With r²SCAN+rVV10, we obtain for RbInSiS₄ (I222, orthorhombic) a formation energy of -1.0 eV per atom.
Calculations on VO₂F (Cc, monoclinic) with PBEsol yield a largest coupling of a shear thickness vibration of 38.2 %, a largest transverse coefficient e31,f of a clamped film of 2.01 C/m² and a largest harvesting figure e31,f²/ε of 9.1 GPa.
Calculations on HfTiInC (P6₃mc, hexagonal) with PBEsol yield a volume of 16 Å³ per atom.
Calculations on CsAsH2 (Cmcm) with r²SCAN+rVV10 yield a magnetic moment of 0.0 μB per atom.
Calculations on GaGeSe (R-3m) with r²SCAN+rVV10 yield a mean electron mass within the layers of 0.13 mₑ.
With r2SCAN, we obtain for Ag₂Cd (Cmcm, orthorhombic) a volume of 18 Å³ per atom.
Calculations on LuHf₂Rh₂Sb₃ (Imm2, orthorhombic) with HSE06 yield a calculated band gap of 0.1 eV.
Experiment gives CuAl2O4 (Fd-3m) a volume of 9.40 Å³/atom (diffraction). With r2SCAN, we obtain for CuAl₂O₄ spinel a volume of 9 Å³ per atom.
Calculations on double perovskite La₂NiMnO₆ (P2₁/c, monoclinic) with r²SCAN+U yield an electron effective mass of 1.30 electron masses.
When CdSnP2 (I-42d) is measured, the band gap is 1.2 eV. With HSE06, we obtain for CdSnP₂ chalcopyrite a calculated band gap of 1.2 eV.
Calculations on NaBeP (C2/m, monoclinic) with HSE06 yield a calculated band gap of 2.2 eV.
With r2SCAN, we obtain for ordered Ga₀.₅Al₀.₅Cl₂ (Pnna, orthorhombic) a volume of 28 Å³ per atom.
Calculations on Ba8Ti3SiS16 (Pm) with DD-r²SCANH with spin-orbit coupling yield an excess of the least direct gap over the band gap by DD-r2SCANH of 0.00 eV.
Calculations on HfIr₆Ga (Fm3̄m, cubic) with r2SCAN yield a density of 19.65 g/cm³, an energy above competing phases of 130 meV/atom, a cohesive energy of 6.90 eV/atom and a states at Fermi level of 1.06 per eV per atom.
Calculations on LiGaGe-type LiZnSb with r2SCAN (remark: without LO-TO splitting) yield a highest zone-center phonon of 262 cm⁻¹.
Calculations on ScCo₂Al (Fm3̄m, cubic) with r2SCAN yield a formation energy of -0.4 eV per atom.
Calculations on NbGeSb (P4/nmm, tetragonal) with PBEsol yield a phonon-limited resistivity at 300 K of 35 μΩ cm.
With r²SCAN+rVV10, we obtain for Ca₃GeSe₄ (Pmn2₁, orthorhombic) (remark: or more) an electron mass in the heaviest direction of 50 mₑ and a hole mass in the heaviest direction of 50 mₑ.
Calculations on LiInSe (Pnma, orthorhombic) with HSE06+D3 yield a calculated least direct gap of 0.74 eV and a density of 5.23 g/cm³.
Calculations on KHf3Bi5 (P6/mmm) with r²SCAN+rVV10 yield a highest vibration at Γ, without the longitudinal shift of 186 cm⁻¹, a lowest optical vibration of 38 cm⁻¹ and a frequency of K in step with its own copies of 53 cm⁻¹.
Calculations on Hg₂WO₄ (C2/c, monoclinic) with r²SCAN+rVV10 yield a density of 9.55 g/cm³, an energy above competing phases of 12 meV/atom and a cohesive energy of 4.54 eV/atom.
With r2SCAN, we obtain for Rb₂BaTa₂O₇ (I4/mmm, tetragonal) an electronic permittivity of 3.97, a lowest optical vibration at Γ of 60 cm⁻¹, a highest vibration at Γ, with the longitudinal shift of 814 cm⁻¹, a lowest polar vibration of 87 cm⁻¹ and a static birefringence of 4.86.
Calculations on Y₃Ge₃Br₂ (C2/m, monoclinic) with r²SCAN+rVV10 yield a formation energy of -1.3 eV per atom.
With PBEsol, Reuss's bound at 300 K, we obtain for Ge₂P (F4̄3m, cubic) a Reuss bulk modulus at 300 K by PBEsol of 53.1 GPa.